Computed values

According to DFT (LDA), cubic perovskite strontium metasilicate (uniaxially strained by -0.8% along [110]) has a volume of 9.6 Å³/atom. Experiment gives unstrained SrSiO3 (C2/c) a volume of 14.87 Å³/atom (293 K, diffraction).
According to DFT-HSE06, Na2ZnSiS2Se2 [Fmm2, no. 42] has a volume of 24.5 Å³/atom.
According to LAK, zinc-blende cadmium(II) selenide has a volume of 30.4 Å³/atom. Measurements on CdSe (P63mc) find a volume of 28.05 Å³/atom (diffraction).
At the MACE-MPA-0 (machine-learned potential) level, Mo4W3Al [Pmmm, no. 47] shows a volume of 15.7 Å³/atom.
According to DFT-r2SCAN, Ni7Al [I4/mmm, no. 139] (biaxial ε_∥ = +1.5%, (100) plane) has a volume of 10.9 Å³/atom.
At the SevenNet-0 (machine-learned potential) level, NaBa2AgBr6 [R3, no. 146] (at 0.5 gigapascals) shows a volume of 34.1 Å³/atom.
At the DFT-r2SCAN level, Zn6Se5S [P31m, no. 157] shows a volume of 22.2 Å³/atom.
At the MACE-MPA-0 (machine-learned potential) level, HfInN2 [P4/mmm, no. 123] shows a volume of 12.4 Å³/atom.
According to PET-OMAD-S (machine-learned potential), CSi5 [Cmc21, no. 36] has a volume of 17.7 Å³/atom.
At the MACE-MPA-0 (machine-learned potential) level, MgY4Se7 [Cm, no. 8] (uniaxially strained by +3% along [010]) shows a volume of 25.8 Å³/atom.
According to SCAN, CdHgTe2 [R3m] has a volume of 34.5 Å³/atom.
At the DFT-r2SCAN level, MgZnSe2 [P-4m2] (3 + 3 superlattice) shows a volume of 24.4 Å³/atom.